cesium oxide (Cs₂O) (Pnma, orthorhombic); HSE06 hybrid DFT; calculated minimum vertical gap between the valence and conduction bands: 2.06 eV; calculated E_g (with SOC): 1.96 eV; vs experiment: Cs2O (R-3m): smallest direct gap 2.2 eV (powder, 4.2 K, optical absorption), band gap 2.0 eV (approximate)